Simulation summary

ordered Ga₀.₂₅Al₀.₇₅N (Cm) was studied in DFT (PBEsol), where its cell volume per atom equals 10.7 Å3/atom.

Within DFT (PBEsol), a two-dimensional crystal of RhAsI is found to have an electron work function of 4.60 eV.

The (110) surface of MgCdSe2 (Pmn21) (7.6 Å film) was studied in DFT (r2SCAN), where its ionisation energy equals 5.73 eV.

Within hybrid DFT (HSE06), the (11-20) surface of TiSiC2 (P63mc) (8.0 Å film) is found to have a calculated smallest direct gap of 1.673 eV.

Within PBE+D3(BJ), a two-dimensional crystal of VSe₂ (P-3m1) (3 layers thick) (remark: not the ground state) is found to have an electron work function of 5.01 eV. Experiment gives VSe2 (P-3m1) a work function of 5 eV (film, 1 layer, 300 K, synchrotron photoemission).

Within DFT (r2SCAN), Pb on the Ga site (Pb_Ga) in ordered Ga₀.₅Al₁.₅O₃ (R-3) (1 of 4 replaced) is found to have a net magnetic moment of the simulation cell (spin only) of 1 μB and a highest spin moment of any atom of 0.284 μB.

beta-cristobalite SiO₂(110) surface (I-42d) (7.1 Å thick) was studied in RPBE+D3, where its calculated smallest direct gap equals 4.243 eV. Experiment gives bulk SiO2 (P42/mnm) an optical gap of 8.75 eV (single crystal, 290 K, optical absorption threshold).

Within DFT (PBE), N on the O site (N_O) (2-fold site) in BaSr₂MgGe₂O₈ (P-3m1) (1 of 16 replaced) is found to have a net magnetic moment of the simulation cell (spin only) of 1 μB and a highest spin moment of any atom of 0.549 μB.

A neutral Sb vacancy in AlSb (F-43m) (32-atom cell, Al-rich) was studied in DFT (PBE) (remark: doubtful), where its defect formation energy equals 3.25 eV.

Within DFT (r2SCAN), a neutral Ga vacancy (V_Ga) (site 4 of 5) in InGa₅N₆ (P1) (24 atoms per supercell) (remark: doubtful: two programs disagree under PBEsol) is found to have a net magnetic moment of the simulation cell (spin only) of 3 μB.

Within DFT (PBEsol), Pb₃S₂Se (P2/m) is found to have a calculated electronic gap between occupied and empty levels of 0.105 eV.

A neutral Al antisite on the Ga site (Al_Ga) in GaAl₂N₃ (P3m1) (in-plane biaxial strain of +2%, (0001) orientation (pseudocubic {111}), 24-atom simulation cell, elemental phases as reference) was studied in DFT (r2SCAN) (remark: doubtful: it includes the strain energy of another functional's geometry), where its defect formation energy equals -1.89 eV.

Within DFT (PBE), a neutral vanadium vacancy (Vac_V) in V₂AlO₄ (I4₁/amd) (vs. pure elements, 28 atoms/cell) is found to have a defect formation energy of 1.37 eV.

A neutral O vacancy (6-fold site) in BaPbZr2O6 (Pmm2) (30-atom cell, from the pure elements) was studied in DFT (PBEsol), where its defect formation energy equals 6.38 eV.

Within PBE+D4, ordered InAs₀.₅Sb₀.₅(100) surface (Pmn2₁) (6.8 Å thick) is found to have an electron affinity of 4.25 eV.

Within DFT (PBE), BiSi₂NbO₈(100) surface (I-4m2) (3.4 Å thick) is found to have a calculated smallest direct gap of 1.190 eV.

Within DFT (PBEsol), a (100)-oriented film of FeAs₂ (~10 Å thick, outermost As replaced by P) is found to have a calculated band gap Eg of 0.00 eV.

Within DFT (PBE), Ni on the Pt site (Ni_Pt) in Fe₆PtPd (P4/mmm) (1 of 4 replaced) is found to have a D(E) averaged from about 0.4 eV below to about 0.4 eV above EF of 1.091 states/eV per atom, a spin polarization P close to the Fermi level of -59.12 %, a net magnetic moment of the simulation cell (spin only) of 67.69 μB and a highest spin moment of any atom of 2.734 μB.

Within vdW-DF-cx, a (110)-oriented film of BP (roughly 10 angstroms thick) is found to have an electron affinity of 5.00 eV.

Within DFT (PBE), ordered In₀.₅Ga₀.₅S₀.₅Te₀.₅(100) surface (Pmn2₁) (8.2 Å thick) is found to have an ionisation energy of 5.38 eV.

Within PBE+D3(BJ), a neutral Se vacancy (V_Se) (site 2 of 4) in MoSSe (P3m1) (vs. pure elements, 36 atoms/cell) is found to have a defect formation energy of 2.79 eV.

VW₂CN₂(010) surface (Amm2) (4.3 Å thick) was studied in DFT (PBEsol), where its calculated band gap Eg equals 0.00 eV.

Within DFT (LDA), a neutral O vacancy (V_O) (site 3 of 10) in ordered Ta₁.₅Nb₀.₅O₅ (Pm) (vs. pure elements, 28 atoms/cell) (remark: doubtful: it includes the strain energy of another functional's geometry) is found to have a defect formation energy of 6.51 eV.

Within PET-OMat-S (machine-learned potential), the (111) surface of Ag3Pt (Pm-3m) (6.9 Å film) is found to have a surface energy per unit area of 0.94 J/m2.

A neutral Co vacancy (V_Co) in B20 CoSi (32-atom supercell, Si-rich conditions) was studied in DFT (PBEsol), where its defect formation energy equals 0.16 eV.

A two-dimensional crystal of AlGa₅Se₃S₃ was studied in DFT (PBEsol) (remark: doubtful), where its ionisation energy equals 5.57 eV.

Within revPBE+D3(BJ), NaHg (Cmcm) is found to have a D(E) averaged from about 0.4 eV below to about 0.4 eV above EF of 0.403 states/eV per atom.

A neutral Al vacancy (V_Al) in Ga₂AlSb₃ (P3m1) (24 atoms per supercell) was studied in DFT (PBE), where its average outward displacement of the defect's nearest neighbors equals -0.274 Å and its greatest distance moved by any host atom equals 0.357 Å.

A neutral Ga vacancy (V_Ga) (next to 3 As and 1 P) in ordered In₀.₆Ga₀.₄P₀.₆As₀.₄ (Cm) (vs. pure elements, 30 atoms/cell) was studied in DFT (r2SCAN) (remark: doubtful), where its defect formation energy equals 4.03 eV.

Within DFT (PBEsol), NbWS₄ (Pm) is found to have a D(E) averaged from about 0.2 eV below to about 0.2 eV above EF of 0.437 states/eV per atom.

ordered Sn₀.₂₅Si₀.₂₅Ge₀.₅ (P-4m2) was studied in SCAN, where its cell volume per atom equals 24.8 Å3/atom.

Within PET-MAD-S 1.6 (machine-learned potential), RhPt(11-20) surface (R-3m) (9.5 Å thick) is found to have a surface energy per unit area of 2.35 J/m2.